## Pb7S4Se3 (R-3m)
HSE03 results
theoretical band gap: 0.59 eV

## TiMoSTe3 (P3m1)
rev-vdW-DF2 results
remark: doubtful: the gap is so narrow that the bands may be crossed or inverted
theoretical band gap: 0.08 eV

## PbGeO2 (Cm), at the lattice parameters of SnGeO2
HSEsol results
theoretical band gap: 2.08 eV

## CuPt-ordered GaP0.5As0.5
HSE06@PBE results
theoretical band gap: 1.98 eV
expt.: GaP0.5As0.5 (alloy, F-43m): band gap = 2.0 eV (300 K)

## Cd2As3I (C2/c)
DFT-HSE06 results
theoretical band gap: 1.46 eV

## Ti2TaVSi4 (Pmmm), [100] axis strained uniaxially by +2.4%
DFT-PBEsol results
theoretical band gap: 0.00 eV

## Tl2SnGeCl6 (P4/mmm)
DFT-PBE results
theoretical band gap: 0.00 eV

## BiAlO3 (R3)
HSEsol results
theoretical band gap: 3.46 eV

## Ag2PbHfO4 (P-3m1)
DFT-PBE results
theoretical band gap: 0.00 eV

## La3YO6 (Pm)
PBE0@PBE results
theoretical band gap: 6.37 eV

## MoCo3 (Pm-3m), at the lattice parameters of TaCo3
DFT-PBEsol results
theoretical band gap: 0.00 eV

## Zn3Pt3Si2 (Pmmm)
DFT (LDA) results
theoretical band gap: 0.00 eV